Q: What does ωB97M-V/SMD//B3LYP-D4 with no outer waters give for the aqueous conversion of [CeCl(H2O)7]³⁺ (square antiprismatic, singlet) to [CeCl(H2O)8]³⁺ (tricapped trigonal prismatic, singlet) (reaction balanced with liquid water) (remark: not checked against measurements)?
A: The standard Gibbs energy change (ΔG°, 25 °C) is -1.7 kJ/mol.

Task: estimate the PBE0-D3(BJ) on r2SCAN+rVV10 geometries result for the reaction Zn-O + HF → Zn-F + H-O of one molecule with one Zn-O bond in InGaZnO4 with an amorphous structure (for cleavage of one typical 1.99 Å bond between the Zn under attack (bound to 4 O) and the departing O (bound to 3 Zn and 1 In, at 107°, 108° and 126° to that bond)) (remark: the same calculation in r2SCAN+rVV10 missed its lab check on reaction energies; a learned potential made the glass; other bonds change too; the search is unsure in glasses with a metal; the molecule falls apart with no barrier).
Answer: overall reaction energy from the free gas molecule and guest-free glass to the product (negative if downhill) 0.26 eV

Q: What does RPBE//r2SCAN+rVV10 give for the etch step (*O)SiF3 + F2(g) → *OF + SiF4(g) (F2 breaking the last Si-O back bond; once the site has reacted with 2 HF) on F-covered α-cristobalite SiO2(101), 4.9 F per nm² (lateral cell area of 1.63 nm²) (remark: not checked against measurements)?
A: The energy of adsorption before the reaction step (negative if bound) is 0.17 eV and the net reaction energy including product desorption, relative to the separated reactants is -1.34 eV.

Q: What does B2GP-PLYP-D3(BJ)//ωB97X-D3(BJ) give for dissociative electron attachment to gas-phase SiH2FCl yielding SiHFCl⁻ + H (remark: not checked against measurements)?
A: The thermochemical onset at 0 K is 1.94 eV.

Task: estimate the RPBE//rev-vdW-DF2 result for the formation of HCO* and H* from CHOH* on the Mo/N-terminated β-Mo2N(001) slab (remark: the program warned about an electronic state).
Answer: activation barrier relative to the adsorbed reactant 0.73 eV

Task: estimate the ωB97M-V//ωB97X-D3(BJ) result for the capture of a free electron by vapor-phase W(PF3)2 with dissociation to W(PF3)⁻ + PF3 (remark: not checked against measurements; a ground state's spin is unsure).
Answer: thermochemical onset at 0 K 0.09 eV

Task: estimate the r2SCAN+rVV10 result for a freestanding (-111)-oriented monoclinic Hf0.5Zr0.5O2 (P21/c) thin film with a thickness of 8 cation layers (Hf/Zr alternating plane by plane, lateral cell relaxed, areas of the unrelaxed cut, unpassivated) (remark: not checked against measurements).
Answer: mean bond length in cation plane 7 from the higher-E_vac surface 2.131 Å and mean bond length in cation plane 8 from the higher-E_vac surface 2.110 Å

Task: estimate the transition-state theory on r2SCAN+rVV10 result for bis(ethylcyclopentadienyl)ruthenium adsorbed on a full inhibitor layer of methanethiol (bound by MeSH → CH3S* + ½ H2; 6.3 per nm²) on bare Ru(0001) (1.57 nm² cell, gas at 10 Pa) (remark: not checked against measurements; with estimated vibrations).
Answer: common logarithm of the fraction of sites occupied by the intact molecule at equilibrium at 250 °C, disregarding reactions -8.6

Task: estimate the r2SCAN + T-matrix and Boltzmann transport result for Sn on Si's site in beta-Si3N4 [P63/m] (charge -2, Sn relaxed off the site, like an interstitial beside a vacancy, no free-carrier scattering, 1e20 defects/cm³, averaged over directions) (remark: this method missed its lab check on dopants that give free carriers; the defect's scattering is probably a little low; this method makes the pure crystal's conductivity far too high).
Answer: kL (T = 200 K) 83.4 W/m·K, kL (T = 400 K) 52.4 W/m·K and kL (T = 600 K) 40.0 W/m·K

Task: estimate the r2SCAN result for an O atom (bonded to 4 In; 3.57 Å from the defect) at an O vacancy holding one H (charge -1; as H on metal; the missing O was bonded to 3 In and 1 Ga; nearest metals Ga at 1.4 Å, In at 2.0 Å, In at 2.5 Å, In at 3.6 Å and Ga at 3.9 Å) in a-InGaZnO (In:Ga:Zn = 3:1:1) (remark: such values missed their lab check; a learned potential made the glass; metals trap two of the electrons, and in HSE06 such forms are almost never as stable as charge +1).
Answer: ¹⁷O quadrupole coupling C_Q (eQV_zz/h) -2.14 MHz and EFG tensor asymmetry 0.87

Q: What does RPBE on rescaled r2SCAN geometries give for interstitial Cl diffusion in rhodium (Rh) [Fm-3m] (remark: not checked against measurements; the small cell strains the interstitial, raising its energy; the small cell strains the saddle, raising its energy)?
A: The migration energy for three-dimensional diffusion excluding zero-point energy is 1.26 eV and the 3D diffusion barrier with r2SCAN zero-point correction is 1.24 eV.

Q: What does r2SCAN give for an O atom (bonded to 2 In and 2 Zn; 3.37 Å from the defect) at an O vacancy holding one H (charge +1; as H on metal; the missing O was bonded to 1 In and 3 Zn; nearest metals Zn at 1.9 Å, Zn at 2.0 Å, Zn at 2.1 Å, Zn at 2.7 Å and In at 3.0 Å) in non-crystalline In-Zn oxide of metal composition In:Zn = 1:1 (remark: not checked against measurements; a learned potential made the glass; includes a lasting rearrangement of the glass; without the cell's charged background, about 0.2 eV higher per unit of positive charge; with the core hole its sign may differ)?
A: The ΔEB(O 1s, initial state) with respect to the pristine-film O average is 0.01 eV and the O 1s binding energy shift without final-state effects, relative to the same atom in the absence of the defect is -0.03 eV.

Task: estimate the B3LYP-D4/C-PCM result for the second transition state in the aqueous cleavage of the Si-N bond of Si(NHSiH3)3-NH2 (a cluster model of silicon nitride) by HF with H3O⁺ (3 further explicit waters, etchant at 1 mol/L, its parts already together, associative path; at this point: H transfer).
Answer: silicon–nitrogen separation along the bond to the leaving group 1.986 Å and imaginary frequency (absolute value) 771 1/cm

Q: What does r2SCAN give for the Al vacancy in Al8Mo3 [C2/m] (unit cell angle β = 101°) (remark: this method missed its lab check on diffusion in compounds)?
A: The migration barrier along the a axis is 1.15 eV, the Qa (E_f + Em), stoichiometric crystal at 300 °C is 3.28 eV, the activation energy for migration along [010] is 0.77 eV, the Qb (formation plus migration), stoichiometric composition at 300 °C is 2.90 eV and the migration barrier along the b axis relative to the lowest metastable state on the path is 0.66 eV.

Q: What does PBEsol give for Na [Im-3m] (r2SCAN structure)?
A: The ballistic conductance per unit area across the (001) plane is 0.525 ×10¹⁵ S/m², the ballistic conductance per unit area across the (110) plane is 0.525 ×10¹⁵ S/m² and the ballistic conductance per unit area across the (111) plane is 0.526 ×10¹⁵ S/m².

Task: estimate the RPBE result for LiPd [P-6m2].
Answer: lattice parameter along the a axis 2.831 Å and c lattice constant 4.214 Å
In the lab, it shows a = 2.767, c = 4.149 Å (diffraction).

Task: estimate the r2SCAN+rVV10 result for O-vacancy defect near the interface of an amorphous ZrO2 film on amorphous SiO2 (0.3 Å into the amorphous ZrO2 from interface 1, total charge 0, reaction: the O vacancy + H2 → 2 H on its cations) (remark: one path at one site in one model; the H2 is bound to the site; may include a change elsewhere in the stack; not checked against measurements).
Answer: energy of the transition state relative to the final state 1.29 eV

Q: What does PBEsol give for the band of the torsion of OH bonded to Hf (mixed with the Hf-O stretch of OH bonded to Hf; one mode per cell) at the reacting site before the step OH* + aniline → NHPh* + H2O on hydroxylated monoclinic HfO2(-111), with 2.3 terminal OH and 2.3 bridging OH per nm² (1.3 nm² cell) (remark: such values missed their lab check in r2SCAN+rVV10)?
A: The harm. freq. is 537 1/cm.

Q: What does LDA give for perovskite LaAlO3 ((001) film at -2% biaxial strain, space group I4/mcm, pseudocubic axes a ≤ b) (remark: not checked against measurements)?
A: The unit-cell edge length a is 3.673 Å, the unit cell parameter b is 3.673 Å, the c lattice parameter is 3.819 Å, the formula-unit volume is 51.53 Å³ and the ⟨B–X–B⟩ angle (B = octahedral cation, X = bridging anion) is 170.6 °.

Q: What does B2GP-PLYP-D3(BJ)//ωB97X-D3(BJ) give for the gas-phase electron-impact dissociative ionization e + AlH(NH2) → AlH⁺ + NH2 + 2e (remark: not checked against measurements)?
A: The thermochemical onset at 0 K is 11.21 eV.

Q: What does optB88-vdW//r2SCAN+rVV10 give for tetrakis(dimethylamido)hafnium adsorbed on a full inhibitor layer of butylphosphonic acid (bound by BuPO3H2 + OH* → PC4H10O3* + H2O; 5.4 per nm²) on amorphous Al2O3 with 7.2×10¹⁴ OH/cm² (lateral cell area: 1.11 nm²) (remark: not checked against measurements; one patch of a glass that a learned potential made; the reference layer relaxed to a lower form; the slab has a lower form)?
A: The molecular E_ads, negative for exothermic adsorption is -0.94 eV.

Q: What does optB88-vdW//rev-vdW-DF2 give for the reaction 3 Mo(C6H6)2(g) + SiH3CH3(g) → Mo3Si(s) + 37/6 C6H6(g) + 5/2 H2(g) (remark: this method missed its lab check, putting depositions too far uphill)?
A: The electronic contribution to the reaction energy is -5.18 eV, the ΔrG at 200 °C, pi = 1 bar for every gas is -8.46 eV, the ΔrG at 300 °C, pi = 1 bar for every gas is -9.10 eV and the ΔrG at 400 °C, pi = 1 bar for every gas is -9.74 eV.

Task: estimate the RPBE//rev-vdW-DF2 result for the reaction COOH* → CO* + OH* on W(110) (remark: not checked against measurements).
Answer: surface reaction energy ΔE, each adsorbate in its own cell -0.98 eV

Task: estimate the ωB97M-V/SMD//B3LYP-D4 result for the aqueous cleavage of the Si-C bond of Si(OH)3-CH=CH2 (a cluster model of a low-k film, as made or after a plasma) by water (neat H₂O, direct path not via an adduct, 3 added explicit H₂O) (remark: this method missed its lab check).
Answer: ΔEel(separated reactants → reactant complex) -40.5 kJ/mol, electronic energy of the transition state relative to the separated reactants (Si-O forms, Si-C breaks and 4 H transfers) 119.1 kJ/mol and electronic energy ΔE of the product complex referenced to the free reactants -122.4 kJ/mol